Simulation summary

With AM05, we obtain for CsGeBiBr6 (P312) a calculated E_gap of 2.69 eV.
Calculations on CoSe2 (C2/m) with GAM yield a calculated E_gap of 0.00 eV. Experimentally, CoSe2 (Pa-3) has a band gap of 0 eV (a metal, no gap).
With HSEsol, we obtain for lanthanum stannate pyrochlore a calculated E_gap of 4.37 eV. In the lab, it shows an optical gap of 3.93 eV (cubic, hydrothermal powder, 13 nm crystallites, from absorption edge, UV-vis diffuse reflectance).
Calculations on rhombohedral Bi (R-3m) (+2% biaxial strain in the (10-10) plane) with hybrid DFT (HSE06) yield a calculated E_gap of 0.00 eV. Experimentally, unstrained Bi (R-3m) has a smallest direct gap of 0.01 eV (0 K, L-point gap of a semimetal, indirect band overlap).